Crystal  Symmetry  Case  Functional  Remark  Result  observed
Ge3 N8 Si3  R3  (0001) plane strained biaxially by +0.75%  DD-r2SCANH  -  theoretical lowest direct band-gap energy E_dir 5.105 eV  -
rhombohedral BaBiO3  -  -  HSE06  doubtful: the cell's symmetry or starting geometry may have kept it from a lower structure  theoretical lowest direct band-gap energy E_dir 2.053 eV  -
Au2 Ca1 Ge1 S2 Se2  C2  -  vdW-DF-cx  -  theoretical lowest direct band-gap energy E_dir 1.477 eV  -
BaCaAl4O8  Pm  -  HSE12  -  theoretical lowest direct band-gap energy E_dir 6.638 eV; median optical excitation energy 14.44 eV  -
NaGaO2  R-3m  -  DD-r2SCANH  -  theoretical lowest direct band-gap energy E_dir 3.833 eV  -
Sr2SnO4  I4/mmm  at 15 GPa  r2SCAN  -  theoretical lowest direct band-gap energy E_dir 4.861 eV  Sr2SnO4 (Cmce) at ambient pressure: optical gap 4.6 eV (roughly, at an unstated temperature, by optical absorption)
Ga2Al3AsSb4  Cm  -2% uniaxial strain along [010]  HSE06  -  theoretical lowest direct band-gap energy E_dir 1.113 eV; elastic strain energy 3.323 meV/atom; uniaxial stress (tension positive) -1.905 GPa  -
Al1 F6 Na3  I4/mmm  -  evGW0@PBEsol  -  theoretical lowest direct band-gap energy E_dir 10.18 eV  -
C2H6Cl2STe  P2_1  with the lattice vectors of C2H6Cl2SSe  PBEsol  -  theoretical lowest direct band-gap energy E_dir 2.359 eV  -
Al15 La3 O37 Zr5  Cc  -  HSE06  doubtful: the cells may differ in a second way, such as a distortion that only some of them made, so their differences needn't come from the stated change  theoretical lowest direct band-gap energy E_dir 5.478 eV  -
A-type Y2O3  P-3m1  -  HSE06  -  theoretical lowest direct band-gap energy E_dir 6.080 eV; arithmetic mean of the Voigt and Reuss shear moduli 49.74 GPa; polycrystalline Young's modulus (Hill) 134.5 GPa; C11 263.8 GPa; C12 149.1 GPa; C13 98.95 GPa  Y2O3 (Ia-3): band gap 5.6 eV (approximate value), shear modulus 67 GPa, Young's modulus 173 GPa (polycrystal, 293 K)
KInO2  R-3m  -  ωB97X  -  theoretical lowest direct band-gap energy E_dir 6.804 eV  -
KNaSrCaBr6  R3  -  CAM-B3LYP  -  theoretical lowest direct band-gap energy E_dir 8.457 eV  -
SrBaHf2O6  P4/mmm  -  HSE06@PBE  -  theoretical lowest direct band-gap energy E_dir 5.716 eV  -
SrSn3Ti4O12  Amm2  -0.5% uniaxial strain along [010]  HSE06  -  theoretical lowest direct band-gap energy E_dir 2.388 eV  -
RbKCu2C4  P-4m2  -  rSCAN  -  theoretical lowest direct band-gap energy E_dir 2.030 eV  -
Zr3Pt2NiSi3  P3m1  -  TASK  -  theoretical lowest direct band-gap energy E_dir 1.669 eV  -
Mg2 N4 Si1 Sn1  I-4  (001) plane strained biaxially by -3%  DSH  -  theoretical lowest direct band-gap energy E_dir 4.436 eV  -
Cd3 Se3 Te2 Zn2  Cm  under uniaxial strain of -2.25% in the [100] direction  evGW0@r2SCAN  -  theoretical lowest direct band-gap energy E_dir 1.635 eV  -
Br1 F6 K1  R-3m  -  B1WC  -  theoretical lowest direct band-gap energy E_dir 5.007 eV  -
MgLi2SiTe4  I-42m  -  HSE06  -  theoretical lowest direct band-gap energy E_dir 2.285 eV  -
Ga3 S1 Se2  P3m1  (0001) plane strained biaxially by +1.5%, remaining dimensions unchanged  PBEsol+D3(BJ)  -  theoretical lowest direct band-gap energy E_dir 0.589 eV  -
K1 O1  Cmce  under uniaxial strain of +1.5% in the [100] direction  HSE06  -  theoretical lowest direct band-gap energy E_dir 4.092 eV; directional harmonic mean hole mass ⟨1/m_h*⟩⁻¹ 4.035 m₀; elastic strain energy 0.641 meV/atom; uniaxial stress (tension positive) 0.834 GPa  -
As1 Cu1 Na2 O4  P1  with the lattice vectors of Ag2CuAsO4  B1WC  -  theoretical lowest direct band-gap energy E_dir 2.197 eV  -
Al2 In3 P5  R3m  (11-20) plane strained biaxially by -3%  GW (G₀W₀@PBEsol)  -  theoretical lowest direct band-gap energy E_dir 1.864 eV  Al2 In3 P5 (alloy, P63mc): band gap 2.23 eV (nanostructure, 300 K, photoluminescence)
C1 N4 Si2  Aea2  -  WC  -  theoretical lowest direct band-gap energy E_dir 4.300 eV  -
Lu1 O7 Si2 Y1  C2  -  LDA  -  theoretical lowest direct band-gap energy E_dir 4.580 eV  -
Na2TlNbO4  I-42m  +1% biaxial strain in the (110) plane  optB86b-vdW  -  theoretical lowest direct band-gap energy E_dir 3.567 eV  -
BaCa3Mg4Sb4H4  I4mm  -  HSE06  -  theoretical lowest direct band-gap energy E_dir 0.834 eV  -
α-WCl6  -  strained +2.25% in shear between [1-100] and [11-20]  HSE06+D3  -  theoretical lowest direct band-gap energy E_dir 2.853 eV; elastic strain energy 0.139 meV/atom; τ_shear 0.071 GPa  -
Ga4 S3 Te1  Pm  -  SCAN  -  theoretical lowest direct band-gap energy E_dir 1.477 eV  -
Ge3 Si1  C2/m  under uniaxial strain of +0.5% in the [100] direction  r2SCAN  -  theoretical lowest direct band-gap energy E_dir 0.771 eV  -